Formula	Space group	System	Theory	Remark	Result	measured
CsCuO₂	Cmcm	-	DD-r2SCANH with spin-orbit coupling	-	calculated energy band gap 4.32 eV	-
MgMnF₄	Pnc2	-	r2SCAN+U+rVV10	-	atomic volume 11.7 Å³/atom	-
brownmillerite-type Sr₂Co₂O₅	Ima2	-	r2SCAN	the magnetic order is undecided	site magnetic moment (max.) 2.67 μB; net magnetization 0.09 T; spin polarization ratio at the Fermi energy (absolute value) 58 %; energy advantage of parallel spin alignment over the best alternative arrangement -71 meV per magnetic atom	ordered moment = 3.12 μB (for Co, give or take 0.13, the larger of two, on the octahedral site, at 10 K, by neutron diffraction, on a powder)
B9O	C2/m	-	r2SCAN	-	formation enthalpy -0.51 eV per atom	-
La₂Pt₉B₆	P6/mmm	-	PBE	-	formation enthalpy -0.45 eV per atom	-
LiNbN₂	Pnma	-	r2SCAN+rVV10	-	formation enthalpy -1.17 eV per atom	-
Na₃AlP₂	Ibam	-	HSE06	-	magnetic moment 0.00 μ_B/atom	-
TeO₃	Pnna	-	PBE	-	mass density 5.32 g/cm^3; E_compound − E_competing phases 24 meV atom⁻¹; crystal binding energy relative to isolated atoms 3.70 eV per atom	TeO3 (R-3c): density = 5.07 g/cm³
Pm₂Zn₆Si₃	P6̄2m	-	r2SCAN	-	mass density 6.52 g/cm^3; E_compound − E_competing phases -25 meV atom⁻¹; total density of states (TDOS) at EF 0.13 per eV per atom	-
Er₃Si₅	P6̄2m	-	r2SCAN	-	mass density 7.01 g/cm^3; E_compound − E_competing phases 10 meV atom⁻¹; total density of states (TDOS) at EF 0.31 per eV per atom	-
orthorhombic BaSi₂	-	-	r2SCAN	-	atomic volume 29.5 Å³/atom	volume = 29.03 Å³/atom (diffraction)
NaCuSe	P4/nmm	-	r2SCAN+rVV10	-	mass density 4.99 g/cm^3; E_compound − E_competing phases 37 meV atom⁻¹; crystal binding energy relative to isolated atoms 3.37 eV per atom	-
AgCo₂SeCl₃	P222₁	transition: Néel	r2SCAN fit to orders	-	Curie–Weiss temperature ΘCW from exchange parameters fitted to magnetic orderings -209 K; magnon bandwidth from energy mapping 44 meV; magnon speed from a fit to the energies of magnetic configurations 9.6 km/s	-
RbKPb₂S₃	Cc	-	r2SCAN+rVV10	-	mass density 4.63 g/cm^3; E_compound − E_competing phases 3 meV atom⁻¹; crystal binding energy relative to isolated atoms 3.41 eV per atom	-
CeCoSi	Pnma	-	r2SCAN	-	site magnetic moment (max.) 1.16 μB; net magnetization 0.18 T; spin polarization ratio at the Fermi energy (absolute value) 15 %; energy advantage of parallel spin alignment over the best alternative arrangement 3 meV per magnetic atom	-
Ba2FeO3	Pnma	-	r2SCAN+U	-	magnetic moment 0.00 μ_B/atom	-
FeVF₆	P2₁/c	element: V	PBEsol+U+V (U and V by linear response)	-	largest magnetic moment on any atom calculated with PBEsol+U+V 4.01 μB	-
LiCu₂Ge	Fm3̄m	-	r2SCAN	-	mass density 6.91 g/cm^3; E_compound − E_competing phases 16 meV atom⁻¹; crystal binding energy relative to isolated atoms 3.48 eV per atom; total density of states (TDOS) at EF 0.23 per eV per atom	-
NaBiTi₂O₆	R3̄	-	r2SCAN+rVV10	-	formation enthalpy -2.66 eV per atom	-
EuCrO₂	P4/mmm	-	r2SCAN	-	formation enthalpy -2.59 eV per atom	-
LaBiO₂Te	Pnma	-	r2SCAN	-	magnetic moment 0.00 μ_B/atom	-
Lu₃Pt₄Al₇	Immm	-	r2SCAN	-	formation enthalpy -0.99 eV per atom	-
Rb₂CuFeF₆	Fm3̄m	-	r2SCAN	-	formation enthalpy -2.55 eV per atom	-
Tl₂AgBSe₄	P1̄	-	PBEsol	-	atomic volume 24.1 Å³/atom	-
RbMnTe₂	I4̄m2	-	r2SCAN+rVV10	-	shear modulus μ 10.4 GPa; Young's modulus 27 GPa	-
IrPtSi	F4̄3m	-	PBE	-	formation enthalpy -0.67 eV per atom	-
tetragonal spinel FeCr₂O₄	-	element: Fe	PBEsol+U+V (U and V by linear response)	-	largest magnetic moment on any atom calculated with PBEsol+U+V 3.31 μB	-
CsPdO₂	Cmcm	-	r2SCAN	-	site magnetic moment (max.) 0.38 μB; net magnetization 0.12 T; spin polarization ratio at the Fermi energy (absolute value) 100 %; energy advantage of parallel spin alignment over the best alternative arrangement 0.0 meV per magnetic atom	-
Na3AlN2	Ibam	-	PBE	-	formation enthalpy -0.33 eV per atom	-
K3Al2H9	P-3m1	-	r2SCAN	-	magnetic moment 0.00 μ_B/atom	-
Dy₂RhAg	Fm3̄m	compare: mixture	BEEF-vdW	-	BEEF-vdW formation energy -0.589 eV per atom; BEEF-vdW ensemble spread in E_form 0.110 eV per atom; spread in the energy relative to the mixture of competing phases 8 meV atom⁻¹; share of ensemble functionals that energetically favor it over the mixture of competing phases 0.0 %	-
CeAg₂Al₅	Immm	-	r2SCAN	the magnetic order is undecided	magnetic moment 0.14 μ_B/atom	-